orthorhombic Hf2ZrGa (space group No. 25); PBE; density of states within about 0.4 eV of the Fermi level: 0.951 states/eV per atom
monoclinic ordered In0.2Ga0.8Sb (space group No. 8), Al substitutional on Ga (Al_{Ga}) (site 2 of 4), 1 in 12; PBEsol+D3(BJ) (remark: doubtful: it includes the strain energy of another functional's geometry); substitution energy: 0.06 eV
cubic Nb4CN3 (space group No. 221); r2SCAN; calculated band gap: 0.00 eV
rhombohedral KYS2 (space group No. 166), (11-20) surface, 4.0 Å film; PBE; ionization energy: 5.34 eV
sodium telluride (Na2Te), (110) film, about 8 Å thick, with Li for the outermost Na; PBE; ionization energy: 4.99 eV
rhombohedral ordered In0.5Ga0.5N (space group No. 160), (11-20) surface, 5.0 Å film; PBEsol; mean distance to the nearest neighbour: 1.933 Å; distance between the film's outermost nuclei: 3.659 Å; shortest distance between two atoms: 1.852 Å
InGa3P4 (space group R3m), S substituting for P (site 2 of 4), 1 in 16; PBE; lattice constant a: 3.994 Å; lattice constant c: 39.02 Å; mean distance from the doped site to its 4 nearest neighbours: 2.502 Å; change in volume per atom: 1.123 %
hexagonal ordered FeSe0.5Te0.5 (space group No. 187); LDA; calculated band gap: 0.00 eV
orthorhombic TiNbSi4 (space group No. 22), (110) surface, 8.3 Å film; PBE; work function: 4.20 eV
Al3Sb2P (space group Cmc21), (110) surface, 12.5 Å film; PBE (remark: doubtful: it includes the strain energy of another functional's geometry); surface energy: 0.58 J/m2
orthorhombic manganese arsenide (MnAs) (space group No. 62), (001) surface, 11.9 Å film; AM05; calculated band gap: 0.00 eV; vs expt.: bulk MnAs (P63/mmc): band gap 0 eV (a metal, no gap)
InSb (space group P3m1), neutral In-on-Sb antisite, 36-atom cell, In-rich; PBE; formation energy: 1.03 eV
orthorhombic aluminum tantalate (AlTaO4) (space group No. 60), neutral Al-site vacancy (V_{Al}), 48-atom cell; PBEsol; calculated widest gap near the Fermi level: 3.452 eV; calculated gap between filled and empty levels: 0.000 eV
orthorhombic disilicon carbide (Si2C) (space group No. 44), (100) surface, 6.5 Å film; PBE; ionization energy: 5.18 eV
tetragonal ordered AlSb0.5As0.5 (space group No. 115); PBE+D3(BJ) (remark: doubtful: it includes the strain energy of another functional's geometry); energy of mixing from AlSb and AlAs in the F-43m structure: 33.93 meV/atom
trigonal Ga2Al2N3As (space group No. 156), neutral Al antisite on the As site (Al_{As}), 32-atom cell; PBE; mean outward shift of the defect site's first shell of neighbours: -0.037 Å; largest shift of a host atom: 0.203 Å
CuPt-ordered In2AsSb (space group R3m), Ge substituting for Sb, 1 in 7; PBE; substitution energy: 0.71 eV
triclinic HfGeSi2N4O2 (space group No. 1); MACE-MPA-0 (machine-learned potential); formation energy: -1.51 eV/atom
trigonal GeSi3C3Sn (space group No. 156), Al substitutional on Si (Al_{Si}) (next to 1 C), 1 in 12; PBE+D3 (remark: doubtful: it includes the strain energy of another functional's geometry); substitution energy: -0.39 eV
SrCd2Sb2, (11-20) film, about 9 Å thick, with As for the outermost Sb; WC; ionization energy: 3.76 eV
monoclinic ordered In0.8Ga0.2Sb (space group No. 8); PET-MAD-S 1.6 (machine-learned potential); shear modulus (Hill average): 22.46 GPa; Young's modulus (Hill average): 57.54 GPa; Poisson's ratio (Hill average): 0.281; Vickers hardness (empirical estimate): 3.392 GPa; longitudinal speed of sound in a polycrystal: 3.625 km/s; transverse speed of sound in a polycrystal: 2.002 km/s
calcite (calcium carbonate), neutral Li at an interstitial site (Li_{i}), 40-atom cell, from the pure elements; LDA (remark: doubtful: it includes the strain energy of another functional's geometry); formation energy: 0.78 eV
rhombohedral chromium tribromide; PBE; net magnetic moment: 0.75 μB/atom; vs expt.: saturation moment per atom 0.75 μB (BiI3 type, saturation magnetization, easy axis c)
BiSbTe3, sheet; HSE06; electron affinity: 4.20 eV